Calculated properties

Q: What does LDA give for Cs$_2$Zn$_3$ZrF$_{12}$ (R$\bar{3}$m) (+1.2% biaxial strain in the (0001) plane)?
A: The strain-induced change in total energy is 1.463 meV atom⁻¹ and the mean in-plane normal stress in the tension-positive convention is 1.232 GPa.

Q: What does PET-MAD-S 1.6 (machine-learned potential) give for In$_2$Ga$_3$AlP$_6$ (Cm) (+0.8% biaxial strain in the (100) plane)?
A: The strain-induced change in total energy is 1.387 meV atom⁻¹ and the mean in-plane normal stress in the tension-positive convention is 1.226 GPa.

Q: What does r²SCAN give for ScInAl2N4 (P3m1)?
A: The harmonic average of the effective mass of holes over crystal directions is 0.610 m_0, the Hill shear modulus is 68.60 GPa, the VRH Young's modulus is 181.3 GPa, the C11 is 277.8 GPa and the C12 is 113.0 GPa.

Task: estimate the PBE+U result for Sr$_3$CdCrO$_6$ (R$\bar{3}$c).
Answer: formation energy -2.57 eV per atom

Q: What does rVV10 give for W$_3$MoSe$_7$Te (Cm) (+2.25% shear strain between [001] and [010])?
A: The harmonic average of the effective mass of holes over crystal directions is 0.990 m_0, the strain-induced change in total energy is 2.218 meV atom⁻¹ and the τ is 1.431 GPa.

Task: estimate the PBE result for TlGaSeTe (Fmmm) (+2% uniaxial strain along [100], other dimensions held).
Answer: electron effective mass 0.47 m_0

Task: estimate the HSE06@PBE result for SnGe$_2$Se$_3$ (Cm) (+1.6% biaxial strain in the (001) plane).
Answer: computed E$_g$ (direct) 0.505 eV

Q: What does r2SCAN+rVV10 give for ordered Mg$_{0.75}$Zn$_{0.25}$O (Pm$\bar{3}$m)?
A: The computed E$_g$ is 2.79 eV.

Task: estimate the PBE result for KPtS$_6$I (P$\bar{3}$1c) (remark: doubtful: it includes the strain energy of another functional's geometry).
Answer: energy relative to the P312 ordering 0.549 meV atom⁻¹

Task: estimate the PBE result for Cs$_4$GaNbBr$_{12}$ (R$\bar{3}$m) (-0.5% uniaxial strain along [1-100]).
Answer: computed E$_g$ 0.35 eV

Q: What does PBEsol give for MoSi$_2$ (P6$_2$22) (on the lattice of TaSi2)?
A: The average nearest-neighbor distance ⟨d$_{NN}$⟩ is 2.579 angstrom and the average distance from the Mo site to its 10 nearest neighbors is 2.688 angstrom.

Task: estimate the HSE06 result for InGaAl2S5O (P1) (-3% biaxial strain parallel to (001)).
Answer: computed E$_g$ (direct) 2.865 eV

Task: estimate the PET-OMat-S (machine-learned potential) result for ordered Sn$_{0.5}$Ge$_{0.5}$O$_2$ (P$\bar{4}$2$_1$m) (+3.38% shear strain between [100] and [001]).
Answer: strain-induced change in total energy 3.902 meV atom⁻¹ and τ 3.304 GPa

Q: What does LDA give for wurtzite InSb?
A: The mean atomic volume is 34.0 Å³ per atom.
Experimentally, InSb (F-43m) has a volume of 33.85 Å³/atom (diffraction).

Q: What does r2SCAN+rVV10 give for PbGe2C (P3m1)?
A: The cell length a is 3.225 angstrom, the c-axis length is 8.532 angstrom, the volumetric mass density is 7.876 g/cc, the average nearest-neighbor distance ⟨d$_{NN}$⟩ is 2.227 angstrom, the d$_{min}$(Pb–first shell) is 2.450 angstrom and the longest Pb bond length in the first coordination shell is 2.450 angstrom.

Q: What does PBE give for PdNiSi2 (Pmm2) (-1.5% uniaxial strain along [001]) (remark: doubtful)?
A: The DOS within ~0.4 eV of E$_F$ is 0.287 states/eV per atom, the strain-induced change in total energy is 2.086 meV atom⁻¹ and the uniaxial stress (+ tensile, − compressive) is -3.715 GPa.

Q: What does PET-OMat-S (machine-learned potential) give for YAlN$_2$ (P4/mmm)?
A: The compression modulus is 176 GPa.

Q: What does PBEsol give for Mg$_2$CdZn$_5$Se$_8$ (R3m) (-3% biaxial strain in the (0001) plane)?
A: The mean atomic volume is 23.7 Å³ per atom.

Q: What does PBEsol give for BaSrTi$_2$O$_6$ (P4mm) (+2% biaxial strain in the (110) plane)?
A: The cell length a is 3.948 angstrom, the c-axis length is 8.103 angstrom, the volumetric mass density is 5.482 g/cc, the average nearest-neighbor distance ⟨d$_{NN}$⟩ is 2.069 angstrom, the d$_{min}$(O–first shell) is 1.813 angstrom and the longest O bond length in the first coordination shell is 2.130 angstrom.

Task: estimate the WC result for ScAg$_2$ (I4/mmm).
Answer: DOS within ~0.2 eV of E$_F$ 0.391 states/eV per atom and average v$_F$ 5.213 10⁵ m/s

Task: estimate the SCAN result for SbVS$_4$ (P3m1).
Answer: DOS within ~0.2 eV of E$_F$ 0.525 states/eV per atom, spin polarization around the Fermi energy 44.82 % and highest spin moment of any atom 1.347 Bohr magnetons

Task: estimate the PBEsol result for HfNbCN (P-6m2).
Answer: mean atomic volume 13.2 Å³ per atom

Task: estimate the LDA (VWN) result for YSi (Pm$\bar{3}$m).
Answer: DOS within ~0.2 eV of E$_F$ 1.063 states/eV per atom and average v$_F$ 4.312 10⁵ m/s

Task: estimate the optB86b-vdW result for WAsBr (P3m1).
Answer: DOS within ~0.4 eV of E$_F$ 0.466 states/eV per atom and energy relative to the P63mc ordering 136.9 meV atom⁻¹

Q: What does RPBE give for an ultrathin sheet of Ge$_2$PbC$_3$ (+1.2% biaxial strain in its plane) (remark: doubtful)?
A: The workfunction is 4.00 eV.

Task: estimate the vdW-DF-cx result for ilmenite-type LiTaO$_3$.
Answer: mean atomic volume 11.2 Å³ per atom
Measurements on LiTaO3 (R3c) find a volume of 10.56 Å³/atom (diffraction).

Task: estimate the SevenNet-0 (machine-learned potential) result for ZrSiO$_4$ (P321).
Answer: mean atomic volume 20.7 Å³ per atom
Experiment gives ZrSiO4 (I41/amd) a volume of 10.94 Å³/atom (diffraction).

Q: What does LDA give for an ultrathin sheet of BiSb$_5$Se$_2$Te$_7$?
A: The computed E$_g$ is 0.52 eV.

Task: estimate the PBE result for AgBiO$_2$ (R$\bar{3}$m) (remark: without LO-TO splitting).
Answer: highest-frequency Γ mode without LO–TO splitting 523 1/cm

Task: estimate the PET-OMat-S (machine-learned potential) result for Sc2In3YN6 (Cm).
Answer: compression modulus 161 GPa

Task: estimate the PBE+D3(BJ) result for AgInCl4 (C2/m).
Answer: formation energy -0.96 eV per atom

Task: estimate the PBE result for Cs2PdI2F4 (C2/m, monoclinic) (+1.2% biaxial strain parallel to (010)).
Answer: longest I bond length in the first coordination shell 3.047 angstrom